Simulation summary

r²SCAN predicts that Co5ZnGa4 in P4/mmm has a compression modulus of 159 GPa.

r²SCAN predicts that Ni3PtSi4 in P2_1/m, No. 11 has a compression modulus of 184 GPa.

r²SCAN predicts that ordered Hf0.5Ti0.5O2 in I4_1md, No. 109 has a compression modulus of 228 GPa. Experiment gives Hf0.5Ti0.5O2 (columbite-type (alpha-PbO2), disordered cations, Pbcn) a bulk modulus of 147 GPa (ceramic, 300 K, high-pressure x-ray diffraction).

r²SCAN gives ErRu3Si2 in Imma, No. 74 a compression modulus of 194 GPa.

r²SCAN predicts that beryllium oxide in R3m, No. 160 has a compression modulus of 225 GPa. Experiment gives BeO (P63mc) a bulk modulus of 220 GPa (room temperature or extrapolated to static limit).

r²SCAN predicts that B2 AlPd in Pm-3m, No. 221 has a compression modulus of 172 GPa.

r²SCAN predicts that Mo2Co2BeSi in Cmcm has a compression modulus of 250 GPa.

r²SCAN predicts that Fe4Lu3Si8Tb in Pm, No. 6 has a compression modulus of 141 GPa.

r²SCAN gives Al3MgY5 in P6_3/mcm, No. 193 a compression modulus of 56 GPa.

r²SCAN gives IrMoPd in P2/m, No. 10 a compression modulus of 268 GPa.

r²SCAN predicts that SbB4As3O16 in P-4 has a compression modulus of 54 GPa.

r²SCAN predicts that F7HfLu in P2_1/c, No. 14 has a compression modulus of 56 GPa.

r²SCAN predicts that Na2O13Si6 in C2/c, No. 15 has a compression modulus of 50 GPa.

GGA-PBEsol predicts that GeNiV6 in Pm-3, No. 200 has a compression modulus of 207 GPa.

GGA-PBEsol gives Ti8VB18 in P6/mmm a compression modulus of 270 GPa.

r²SCAN predicts that Ag2As2Th in P-3m1, No. 164 has a compression modulus of 87 GPa.

r²SCAN+rVV10 predicts that GdIn16VAs6Se36 in P1 has a compression modulus of 27 GPa.

r²SCAN gives Sn3SiO4(PO4)2 in P1 a compression modulus of 54 GPa.

r²SCAN predicts that Y2TeO6 in P212121 has a compression modulus of 142 GPa.

r²SCAN+rVV10 predicts that AlAsO4 in P3121 has a compression modulus of 38 GPa. Measurements on it find a bulk modulus of 36 GPa (low-quartz type, single crystal, single-crystal X-ray diffraction in diamond-anvil cell).

r²SCAN gives CuNiSi in P6_3/mmc, No. 194 a compression modulus of 193 GPa.

r²SCAN predicts that C12Ca3Pd2 in P6/mmm, No. 191 has a compression modulus of 135 GPa.

r²SCAN predicts that magnesium thiogallate in C2/c, No. 15 has a compression modulus of 46 GPa.

r²SCAN gives Ti4Co2Ge3 in Amm2 a compression modulus of 148 GPa.

r²SCAN+U predicts that Nb16Ni7O48V in C2, No. 5 has a compression modulus of 165 GPa.

r²SCAN predicts that GeMnTi in Pnma, No. 62 has a compression modulus of 118 GPa.

r²SCAN gives HgNbReTi in P4/nmm, No. 129 a compression modulus of 143 GPa.

r²SCAN gives Al2Au7Re2Si2 in I4/mmm, No. 139 a compression modulus of 175 GPa.

r²SCAN predicts that CuHfRbS3 in Cmcm, No. 63 has a compression modulus of 45 GPa.

r²SCAN+U predicts that Cu3Mg16O19 in R-3 has a compression modulus of 168 GPa.

r²SCAN+rVV10 predicts that ordered In0.5Al1.5Te3 in P3_2, No. 145 has a compression modulus of 28 GPa.

r²SCAN gives BeBi7Pd16 in P-1, No. 2 a compression modulus of 113 GPa.